Simulation summary

In4 N3 Ni12 [Im-3m]
functional: r²SCAN
formation enthalpy: -0.12 eV/atom

Cu1 O6 V2 [I-42d]
functional: HSE06
formation enthalpy: -2.01 eV/atom

Cs2 S3 Ta2 Te3 [C2]
functional: r2SCAN+rVV10
formation enthalpy: -1.02 eV/atom

Pd1 Se2 Zn1 [P4_2/mmc]
functional: r²SCAN
formation enthalpy: -0.54 eV/atom

Se2 Te1 [P-3m1]
functional: r2SCAN+rVV10
formation enthalpy: 0.00 eV/atom

LiZnAlTeO6 [Pna21]
functional: r²SCAN
formation enthalpy: -1.94 eV/atom

Rb2OsO5 [Pnma]
functional: r²SCAN
formation enthalpy: -1.49 eV/atom

K1 O3 Ti1 Tl1 [Pbcm]
functional: r²SCAN
formation enthalpy: -2.33 eV/atom

C5 Ta5 W2 [P4/nmm]
functional: r²SCAN
formation enthalpy: -0.57 eV/atom

As1 Sn2 Te1 [R-3m]
functional: r2SCAN+rVV10
formation enthalpy: -0.16 eV/atom

Ca1 N2 Sn1 [Fdd2]
functional: r2SCAN+rVV10
formation enthalpy: -0.64 eV/atom

C12 Cu1 Ge4 Mo9 Ti6 Zn1 [P3]
functional: r²SCAN
formation enthalpy: -0.45 eV/atom

F1 La4 O23 W6 [P-1]
functional: HSE06
formation enthalpy: -2.70 eV/atom

Be1 Ge1 O4 Sr1 [P6_3]
functional: r²SCAN
formation enthalpy: -2.63 eV/atom

Cd1 Ta1 Ti1 W3 [P4/nmm]
functional: r²SCAN
formation enthalpy: -0.06 eV/atom

Si11C13 [Cm]
functional: HSE06
formation enthalpy: -0.12 eV/atom

B2 Ni5 Si1 Zn2 [P4/mbm]
functional: r²SCAN
formation enthalpy: -0.28 eV/atom

Ir2 Ni3 P3 [I4/mmm]
functional: r²SCAN
formation enthalpy: -0.48 eV/atom

Ba2 Hf1 O6 Pb1 [R-3]
functional: r²SCAN
formation enthalpy: -2.79 eV/atom

O6 Pb2 Te1 Zn1 [Fm-3m]
functional: HSE06
formation enthalpy: -1.11 eV/atom

Sn3O4 [P21/c]
functional: r²SCAN
formation enthalpy: -1.56 eV/atom

Br2 Pb1 [P-3m1]
functional: r2SCAN+rVV10
formation enthalpy: -1.01 eV/atom
measured: Br2 Pb1 (Pnma): formation enthalpy -66.27 kcal/mol

As2 Cs1 N1 Zr2 [I4/mmm]
functional: r²SCAN
formation enthalpy: -1.15 eV/atom

Cu3 Li1 Pt5 [Pmmm]
functional: r²SCAN
formation enthalpy: -0.23 eV/atom

Cl4 Cs2 Hg1 [Pnma]
functional: r2SCAN+rVV10
formation enthalpy: -1.73 eV/atom

RbLi2Bi2SbTe3Se3 [P3m1], no spin
functional: r2SCAN+rVV10
formation enthalpy: -0.70 eV/atom

Al26 B54 Lu1 [P6/mmm]
functional: r²SCAN
formation enthalpy: -0.06 eV/atom

Bi1 La1 Li2 Te1 [R-3m]
functional: r2SCAN+D4
formation enthalpy: -1.05 eV/atom

Cl3 Rb1 Sn1 [Pnma]
functional: PBEsol
formation enthalpy: -1.46 eV/atom

alpha-MoSi2
functional: r²SCAN
formation enthalpy: -0.47 eV/atom
measured: formation enthalpy -132 kJ/mol, or -0.455 eV/atom (298 K, Knudsen effusion)

Ca6La6AuGa17O6S36 [P1]
functional: HSE06
formation enthalpy: -1.55 eV/atom

Zr3Ta3N [Fd-3m]
functional: r²SCAN
formation enthalpy: -0.51 eV/atom